DFT results

With MACE-MPA-0 (machine-learned potential), we obtain for InGaSe2 (I222) (-0.5% uniaxial strain along [010]) a volume of 27 Å³ per atom.

Calculations on rutile GeO2 (P42/mnm) (-1% biaxial strain in the (001) plane) with revTPSS yield an energy relative to the unstrained cell of 6.166 meV/atom and a mean in-plane stress, positive in tension of -4.142 GPa.

With GW (G0W0 from PBE), we obtain for MoSSe (P63mc) (+1.6% biaxial strain in the (0001) plane) (remark: doubtful) a computed band gap of 1.2 eV. In experiments on MoSSe (P3m1), the optical gap is 1.68 eV (film, 1 layer, photoluminescence).

Calculations on WTaSe3Te (P3m1) (+2.4% biaxial strain in the (0001) plane, other dimensions held) with rev-vdW-DF2 yield a density of states within about 0.2 eV of the Fermi level of 0.477 states/eV per atom, an energy relative to the unstrained cell of 14.81 meV/atom and a mean in-plane stress, positive in tension of 4.275 GPa.

With MS2, we obtain for delafossite InAgO2 (R-3m) a volume of 15 Å³ per atom. In experiments on it, the volume is 14.63 Å³/atom (diffraction).

Calculations on beta-tin Si (I41/amd) with GFN1-xTB (tight binding) yield a volume of 17 Å³ per atom. When Si (Fd-3m) is measured, the volume is 20.02 Å³/atom (300 K, diffraction).

Calculations on NiAg (R-3m) with SevenNet-l3i5 (machine-learned potential) yield a shear modulus (Hill average) of 43.79 GPa, a Young's modulus (Hill average) of 118.3 GPa, a Poisson's ratio (Hill average) of 0.351, a longitudinal speed of sound in a polycrystal of 4.505 km/s, a transverse speed of sound in a polycrystal of 2.156 km/s and an elastic Debye temperature of 294.8 K.

With DFT (PBE), we obtain for 4H-zinc(II) sulfide (P63mc) (starting from P63mc structure 2) an energy relative to the P63mc (form 1) structure of 0.87 meV/atom.

With PBE+D3(BJ), we obtain for SrAgAs (P63/mmc) (under uniaxial strain of +2.4% in the [1-100] direction) a volume of 24 Å³ per atom. In the lab, unstrained SrAgAs (P63/mmc) shows a volume of 24.55 Å³/atom (diffraction).

With mBJ, we obtain for CSiO4 (I41md) (-2.4% uniaxial strain along [110]) a mean electron effective mass of 0.49 electron masses.

Calculations on RbScTiO4 (I4mm) with DFT (PBE) (remark: doubtful: it includes the strain energy of another functional's geometry) yield a formation energy of -2.6 eV per atom.

Calculations on a two-dimensional crystal of GeInSbTe4 with MACE-MPA-0 (machine-learned potential) yield a formation energy of -0.2 eV per atom.